SevenNet-0 (machine-learned potential) gives Hf4Si2CP in P-3m1 a K0 of 161 GPa.

GW (G0W0 from HSE06) gives Hg2Be4Se3Te3 in P3m1 a calculated minimum direct energy gap of 0.893 eV.

r²SCAN gives U3ReO12 in Im-3m (ε_biax = +2.25% in the (110) plane) (remark: doubtful: the cells may be in different spin or electronic states, so their differences needn't come from the stated change) a calculated bandgap energy of 0.5 eV.

GW (G0W0 from PBE) predicts that wurtzite CdS in P6_3mc (ε_biax = +2% in the (10-10) plane) has a calculated minimum direct energy gap of 1.865 eV. When unstrained CdS (P63mc) is measured, the band gap is 2.5 eV.

rSCAN predicts that Co2GaGe in Fm-3m (on the lattice of Co2AlGe) has a magnetic moment per atom of 0.3 Bohr magnetons per atom.

GGA-PBEsol gives PdCu4 in P4_2/m a formation energy from the elements of -0.1 eV/atom.

SG4 predicts that Hg3Zn2Te5 in R-3m (remark: doubtful: the k-mesh, or the interpolation on it, may be too coarse) has a D(E) averaged from about 0.2 eV below to about 0.2 eV above EF of 0.527 states/eV per atom.

r²SCAN predicts that Sc2Rh4SnGe in P4/nmm has a density of 9.213 g/cm³, a mean nearest-neighbour distance of 2.707 Å, a unit-cell parameter a of 4.264 Å, a cell parameter along the c axis of 13.74 Å and an average nearest-neighbor distance at the 12-coordinate Rh site of 2.831 Å.

r²SCAN+rVV10 predicts that Ru4Ni5 in I4/mmm has a D(E) averaged from about 0.2 eV below to about 0.2 eV above EF of 1.433 states/eV per atom.

r²SCAN gives Al3B4P5As2 in Imm2 a unit-cell parameter a of 3.490 Å, a b-axis length of 3.500 Å, a cell parameter along the c axis of 36.07 Å, a density of 3.233 g/cm³, a mean nearest-neighbour distance of 2.150 Å and a shortest Al nearest-neighbour distance of 2.291 Å.

r²SCAN gives rock-salt HgS in Fm-3m a D(E) averaged from about 0.2 eV below to about 0.2 eV above EF of 0.405 states/eV per atom and a mean Fermi speed of 5.141 10⁵ m/s.

r²SCAN predicts that MgAl2GeO6 in P-3m1 (ε_biax = -2.4% in the (0001) plane) has a calculated minimum direct energy gap of 1.165 eV.

GGA-PBEsol predicts that Fe4Ir2GaSi in P-4m2 has a formation energy from the elements of -0.3 eV/atom.

SevenNet-0 (machine-learned potential) gives WCo4Ti5 in P4/mmm an elastic stiffness c44 of 9.06 GPa, a ν_VRH of 0.451, a polycrystalline longitudinal elastic wave velocity vl of 5.042 km s⁻¹, a shear sound speed (polycrystalline) of 1.507 km s⁻¹ and a θD from elastic constants of 213.2 K.

LDA predicts that SrCa5Pt3Li3 in Cm (remark: doubtful: the average over energy may be far from the value at the Fermi level itself, and can even change the other way) has a D(E) averaged from about 0.4 eV below to about 0.4 eV above EF of 0.547 states/eV per atom.

GGA-PBEsol predicts that RuCo3 in P4/mmm (in the unit cell of MnCo3) has a mean nearest-neighbour distance of 2.402 Å.